DFT results

## Cr3VS6 (#148)
r²SCAN+rVV10 results
remark: not the ground state
volume per atom: 17.4 Å³/atom

## AlBN2 (P3m1), at 2 GPa
r2SCAN meta-GGA results
volume per atom: 8.2 Å³/atom

## ZnNa2SiS2Se2 (#42)
DFT (PBEsol) results
volume per atom: 23.9 Å³/atom

## CsPS2 (#166)
MACE-MPA-0 (machine-learned potential) results
volume per atom: 25.1 Å³/atom

## Ca2CdSbBi (#36)
WC results
volume per atom: 29.0 Å³/atom

## Al4In4NAs7 (#160)
r2SCAN meta-GGA results
volume per atom: 23.8 Å³/atom

## Ca5P8 (C2/m)
optPBE-vdW results
volume per atom: 22.8 Å³/atom

## Pt2YMg (#225)
DFT-LDA results
volume per atom: 17.9 Å³/atom

## RhMo2Nb2Ta (#107)
N12 results
volume per atom: 16.2 Å³/atom

## Al3PdZr2 (#166)
PET-OMat-S (machine-learned potential) results
volume per atom: 17.5 Å³/atom

## MgCa2N2 (#12)
r²SCAN+rVV10 results
volume per atom: 17.1 Å³/atom

## BaSnTe (P-6m2)
DFT (PBEsol) results
volume per atom: 34.2 Å³/atom

## Zn3CdSe4 (#160), ε_biax = +1.2% in the (11-20) plane
DFT (PBEsol) results
volume per atom: 24.0 Å³/atom

## Mn3Ir3CrV (#187), +2% uniaxial deformation along [11-20]
HISS results
remark: doubtful: the cells may differ in a second way, such as a distortion that only some of them made, so their differences needn't come from the stated change
volume per atom: 12.4 Å³/atom

## La2Rb2SSe3 (#156)
HSE06 hybrid DFT results
volume per atom: 33.3 Å³/atom

## MgTa2O6 (C2/m)
HISS+SOC results
volume per atom: 12.2 Å³/atom
measured: MgTa2O6 (P42/mnm): volume 11.38 Å³/atom (diffraction)

## titanium(II) oxide (#189), ε_biax = +3% in the (0001) plane
PET-OMat-S (machine-learned potential) results
volume per atom: 10.9 Å³/atom
measured: unstrained TiO (Fm-3m): volume 9.11 Å³/atom (diffraction)

## AlGa2NP2 (#119)
r²SCAN+rVV10 results
volume per atom: 16.9 Å³/atom

## BiLuO4 (#15)
r2SCAN meta-GGA results
volume per atom: 12.7 Å³/atom

## Cu4AuHf (#216), ε_biax = +2% in the (001) plane
DFT (PBEsol) results
volume per atom: 13.7 Å³/atom

## Zn4Mg2S5Se (#25)
DFT (PBEsol) results
volume per atom: 16.8 Å³/atom

## Ba2SrCaO8 (Immm)
r2SCAN meta-GGA results
volume per atom: 15.0 Å³/atom

## Zn3Mg2S3Se2 (#8)
MACE-MPA-0 (machine-learned potential) results
volume per atom: 22.8 Å³/atom

## Hg3SeTe2 (#186)
Stillinger-Weber (force field) results
volume per atom: 31.8 Å³/atom

## HgCaSrGe (#119)
HSE06 hybrid DFT results
volume per atom: 28.0 Å³/atom

## Sr2SeTe (#123)
PET-MAD-S 1.6 (machine-learned potential) results
volume per atom: 34.2 Å³/atom

## delafossite copper(I) aluminate (#166)
HISS results
volume per atom: 9.9 Å³/atom
measured: volume 10.04 Å³/atom (diffraction)

## HfZrTiS6 (Cm)
HSE06+D3(BJ) results
volume per atom: 20.2 Å³/atom

## Al3GaP2As2 (#38), at 2 GPa
r2SCAN meta-GGA results
volume per atom: 21.1 Å³/atom

## Ag2ScY (#225)
r2SCAN meta-GGA results
volume per atom: 21.9 Å³/atom

## GaAl3N3P (Cm), +3% biaxial strain in the (010) plane
r2SCAN meta-GGA results
volume per atom: 13.4 Å³/atom

## Cs2NaInI4 (P2/m), +3% biaxial strain in the (001) plane
DFT (PBEsol) results
volume per atom: 46.2 Å³/atom